Computed values

half-Heusler NbRuSb (#216) | PET-OMAD-S (machine-learned potential) | volume 19.1 Å³/atom
zircon-type lutetium orthovanadate | PBEsol | lattice constant a 7.018 Å | lattice constant c 6.187 Å | density 6.319 g/cm³ | mean distance to the nearest neighbour 1.798 Å | mean distance from Lu to its 8 nearest neighbours 2.318 Å [experiment: a = 7.024, c = 6.229 Å (single crystal, 296 K, single-crystal XRD), density 6.266 g/cm³ (zircon-type, single crystal, 296 K, X-ray density, single-crystal X-ray diffraction)]